Computed values

With LDA, we obtain for IrCo3 (Imm2) a magnetic moment per atom of 1.01 Bohr magnetons per atom.
With PBE0, we obtain for BaCoSeSO8 (Cm) (++− spin pattern) a magnetic moment per atom of 0.08 Bohr magnetons per atom.
Calculations on Heusler Co2MnGa with LDA yield a magnetic moment per atom of 1.02 Bohr magnetons per atom. As measured, it has a saturation moment per atom of 1.012 μB (L21 full Heusler (Cu2MnAl type), magnetometry).
With GGA-PBEsol, we obtain for PtCo4Ni3 (Pmm2) (ε_biax = +1% in the (010) plane) a magnetic moment per atom of 1.13 Bohr magnetons per atom.
With GGA-PBEsol, we obtain for CdMnS2 (Cm) (+1% biaxial (100) strain at constant perpendicular cell length) a magnetic moment per atom of 0.00 Bohr magnetons per atom.
Calculations on U2RhC2 (I4/mmm) with r²SCAN yield a magnetic moment per atom of 0.54 Bohr magnetons per atom.
Calculations on PbCoS2 (P4/nmm) (FM ordering) with HSEsol (remark: doubtful) yield a magnetic moment per atom of 0.35 Bohr magnetons per atom.
Calculations on Fe4CoPd3 (P4/mmm) with BEEF-vdW yield a magnetic moment per atom of 1.76 Bohr magnetons per atom.
With r²SCAN, we obtain for Ti4Co5Al (P4/mmm) a magnetic moment per atom of 0.38 Bohr magnetons per atom.
Calculations on D019 Fe3Ge (P63/mmc) (ε_biax = -3.6% in the (0001) plane) with BEEF-vdW yield a magnetic moment per atom of 1.59 Bohr magnetons per atom. In the lab, unstrained Fe3Ge (Ni3Sn type, P63/mmc) shows a saturation moment per atom of 1.43 μB.
Calculations on PuPt2Si2 (P4/nmm) (+1% biaxial strain in the (001) plane) with vdW-DF2 (remark: not the ground state) yield a magnetic moment per atom of 1.05 Bohr magnetons per atom.
Calculations on MnCo7 (Fm-3m) with r²SCAN yield a magnetic moment per atom of 1.99 Bohr magnetons per atom.